DFT results

When BaSnS3 (space group Pnma) is calculated with HSE06+D3, the average volume per atom is 23 Å3/atom. We ran r2SCAN+U on MgZnFe2Ti2(PO4)6 (space group R3) and found that its average volume per atom is 12 Å3/atom. When Ni6Zn5Al (space group C2/m) is calculated with DFT-r2SCAN, the average volume per atom is 12 Å3/atom. When YNbRu2 (space group P4/mmm) is calculated with DFT-r2SCAN, the average volume per atom is 18 Å3/atom. When Mg3Nb6O11 (space group P-3m1) is calculated with DFT-r2SCAN, the average volume per atom is 12 Å3/atom. Experiment gives Mg3Nb6O11 (P-3m1) a volume of 11.80 Å³/atom (diffraction). We ran DFT-r2SCAN on CaHf4N5 (space group I4/m) and found that its average volume per atom is 12 Å3/atom. When Zn3InGaO6 (space group R3m) is calculated with DFT-r2SCAN, the average volume per atom is 12 Å3/atom. We ran DFT-r2SCAN on Cs4RhO5 (space group P21/m) and found that its average volume per atom is 23 Å3/atom. When Ti2AuBe2 (space group P4/mbm) is calculated with DFT-PBEsol, the average volume per atom is 13 Å3/atom. When BaAg5 (space group P6/mmm) is calculated with DFT-r2SCAN, the average volume per atom is 23 Å3/atom. Experiment gives BaAg5 (P6/mmm) a volume of 22.42 Å³/atom (diffraction). We ran r2SCANh on Rb4AuI3 (space group Cmmm) and found that its average volume per atom is 49 Å3/atom. We ran DFT-r2SCAN on Nb27N (space group I4/mmm) (NSP calculation) and found that its average volume per atom is 18 Å3/atom. When BaGa2As2 (space group P2/m) is calculated with DFT-r2SCAN, the average volume per atom is 26 Å3/atom. As measured, BaGa2As2 (P21/c) has a volume of 25.62 Å³/atom (200 K, diffraction). When SiSeS (space group Ima2) is calculated with r2SCAN+rVV10, the average volume per atom is 26 Å3/atom. When Pr4ZnSi3 (space group Pmm2) is calculated with DFT-r2SCAN, the average volume per atom is 25 Å3/atom. When W18Si36C (space group P-4m2) (NSP calculation) is calculated with DFT-r2SCAN, the average volume per atom is 13 Å3/atom.